Computed values

Zn(NO2)F3 [P63/m]; r2SCAN+rVV10; formation energy -1.34 eV per atom
Sr2PaP3 [Immm]; DFT (r2SCAN); ε_∞ 10.71
Sc5Bi4Te [I4/m, #87]; r2SCAN+rVV10; net spin moment 0.00 Bohr magnetons per atom
(11-20) Mn2Ni8Ga4AlSi surface [R-3m, #166]; DFT (r2SCAN); work function Φ 4.75 eV
LaCu4P3 [P4/nmm], (113) surface; DFT (r2SCAN); work function Φ 3.97 eV
Cs2Al2CH2Te3 [P2/c, #13]; DFT (r2SCAN); formation energy -0.73 eV per atom
AgBi4Cu3O4Se4 [P-42m, #111]; Meep, on r2SCAN+rVV10 with the gap of HSE06; wire-grid PER at 248 nm 44.3 dB; wire-grid polarizer transmittance at 248 nm 41 %
niobium dioxide (NbO2) [P21/c, #14]; DFT (r2SCAN); V/N 11.7 Å3/atom; vs expt.: NbO2 (I41/a): volume = 11.71 Å³/atom (diffraction)
NaYVWO6 [P21, #4]; r2SCAN+U; formation energy -2.74 eV per atom
CuZn2Au3Si2Te8 [P-4, #81]; hybrid DFT (HSE06); net spin moment 0.00 Bohr magnetons per atom
MgTi2N3 [Fddd, #70]; DFT (r2SCAN); shear modulus 193 GPa; elastic modulus 459 GPa
Ba3CdCo2O6 [C2, #5]; r2SCAN+U; density ρ 5.76 g/cm3; formation energy with respect to competing phases 30 meV atom⁻¹
Tb11CdAuGe8Si3O42 [P-3m1, #164]; DFT (r2SCAN); V/N 11.1 Å3/atom
BeSiP2 [Pca21, #29]; DFT (r2SCAN); static k value 9.9
LiCuO2 [I41/amd, #141]; r2SCAN+U; V/N 9.1 Å3/atom
magnesium antimonate (MgSb2O6) [P42/mnm, #136], temperature: 300; Boltzmann equation in r2SCAN; average lattice thermal conductivity at 300 K (r2SCAN) 29.4 W/mK; lattice contribution to the thermal conductivity along the least conducting axis at 300 K, calculated by solving the BTE with the r²SCAN functional 27.56 W/mK; lattice thermal conductivity anisotropy ratio κ_max/κ_min at 300 K (BTE, r2SCAN) 1.19; average phonon linewidth-to-frequency ratio at 300 K from the Boltzmann transport equation with r2SCAN 0.71 %; wave-like tunneling fraction of the lattice thermal conductivity at 300 K from the Boltzmann transport equation with r2SCAN 1.03 %